We ran r2SCAN on LiBaAlF6 [F-43m] and found that its electronic part of the relative permittivity at the r²SCAN level is 2.11.
When Ca2Zn2P2Te [R3m] is calculated with r2SCAN+rVV10, the cell volume per atom is 23.4 A^3/atom.
We ran diffusion Monte Carlo on cohesion (with LDA's fixed nodes) on KMgAs [P4/nmm] and found that its diffusion Monte Carlo cohesive energy is 2.61 eV/atom.
We ran r2SCAN on Cu7O8 [Immm] and found that its maximum local magnetic moment is 0.72 μB, its saturation magnetisation μ_0M_s is 0.08 T, its spin polarization ratio at the Fermi energy (absolute value) is 15 % and its ferromagnetic stabilization energy relative to the lowest competing magnetic order is -25 meV per magnetic atom.
We ran r2SCAN+D4 on rhombohedral BiAlO3 [R3c] and found that its net magnetization is 0.00 Bohr magnetons per atom.
We ran an independent-particle absorption spectrum (r2SCAN+U, shifted to HSE06's gap) on Fe3VO6 [R3] (gap: HSE06, wavelength: 589, thickness: 500) and found that its computed absorption onset offset E_onset − Eg is 0.07 eV, its difference in optical absorption threshold between polarizations is 0.00 eV, its absorption coefficient at 589 nm is 0.00 per μm, its theoretical maximum solar cell efficiency for a film 500 nm thick is 19.2 %, its n at 589 nm is 2.97 and its birefringence at 589 nm is 0.106.
We ran r2SCAN+U on Li3MnFe4O8 [P1] and found that its cell volume per atom is 11.5 A^3/atom.
We ran r2SCAN+U on NiMnO(PO4) [C2/c] and found that its current spin polarization along the optimal direction is 0.0 %, its largest altermagnetic band splitting is 0.00 eV, its avg. altermagnetic splitting ΔE_avg is 0.000 eV and its altermagnetic (AM) stabilisation energy ΔE = min(E_non-AM) − min(EAM) is -9.4 meV per magnetic atom.
We ran r2SCAN+U on NaFe4Nb3O12 [P1] and found that its cell volume per atom is 12.8 A^3/atom.
When V2FePd3 [Cmmm] is calculated with r2SCAN, the crystal density is 9.30 g/cc, the energy above the lowest-energy combination of other phases is 40 meV per atom, the crystal binding energy relative to isolated atoms is 4.61 eV/atom and the total DOS at the Fermi energy is 0.72 per eV per atom.
We ran HSE06 on Mg5Nb2Se4Cl8 [P-3m1] and found that its computed Eg is 0.62 eV.
When Cs2AgCl4 [I4/mmm] is calculated with HSEsol, the cell volume per atom is 31.8 A^3/atom.
We ran r2SCAN+rVV10 on ordered SbTe1.5Se0.5 [P-1] and found that its cell volume per atom is 31.6 A^3/atom.
When Cs2PtI2Cl4 [I4/mmm] is calculated with HSE06, on r2SCAN+rVV10's cells, the HSE06 gap pressure coefficient ∂Eg/∂p is -239.4 meV per GPa and the volume deformation potential aV of the HSE06 bandgap is 3.92 eV.
When C15 TaV2 is calculated with r2SCAN, the shear modulus μ is 32 GPa and the Young's modulus E is 91 GPa. As measured, it has a shear modulus of 47.8 GPa (10 K, resonant ultrasound spectroscopy). As measured, TaV2 (alloy, Im-3m) has a Young's modulus of 143.8 GPa (295 K, resonant ultrasound spectroscopy).
We ran r2SCAN on Cs2TlScF6 [P2_1/c] and found that its heat of formation is -3.34 eV/atom.
When BaPb2F6 [I4/mmm] is calculated with HSE06, the computed Eg is 5.42 eV.
We ran HSE06 on Ca2PI [R-3m] and found that its computed direct band gap is 2.68 eV.
When Na3CrO4(O2)2 [P2] is calculated with PBE, the crystal density is 2.08 g/cc, the energy above the lowest-energy combination of other phases is 36 meV per atom, the crystal binding energy relative to isolated atoms is 4.01 eV/atom and the total DOS at the Fermi energy is 0.20 per eV per atom.
When Si(O2)2 [I41/amd] is calculated with r2SCAN, the net magnetization is 0.00 Bohr magnetons per atom.
When Rb2SrPtO4 [P2/c] is calculated with HSE06, the computed Eg is 2.78 eV.
We ran r2SCAN+rVV10 on Rb2Te3 [Cmc2_1] and found that its crystal density is 4.56 g/cc, its energy above the lowest-energy combination of other phases is -19 meV per atom and its crystal binding energy relative to isolated atoms is 2.70 eV/atom.
We ran PBEsol on ZrNbCo4 [F-43m] and found that its net magnetization is 0.00 Bohr magnetons per atom.
When Fe2NiIrPt [Cm] is calculated with r2SCAN, the ferromagnetic stabilization energy relative to the lowest competing magnetic order is 34 meV per magnetic atom.
When SiH3Br [P2_1/c] is calculated with HSE06, the computed Eg is 5.99 eV.
When NaPF6 [P4_2/mcm] is calculated with r2SCAN, the cell volume per atom is 11.6 A^3/atom. In experiments on NaPF6 (Fm-3m), the volume is 13.79 Å³/atom (diffraction).
We ran r2SCAN on KUOsO6 [P4/nmm] and found that its heat of formation is -2.25 eV/atom.
When LiAlS2 [R-3m] is calculated with r2SCANh, the heat of formation is -1.43 eV/atom.
We ran r2SCAN+U+rVV10 on Ni(OH)3·H2O [C2] and found that its cell volume per atom is 6.8 A^3/atom.
When L21 CeCu2In is calculated with PBE, the heat of formation is -0.25 eV/atom.
When KFeO2 [I-42d] is calculated with HSE06, the computed Eg is 4.62 eV.
When BaCuO2Br [Cmcm] is calculated with r2SCANh, the net magnetization is 0.00 Bohr magnetons per atom.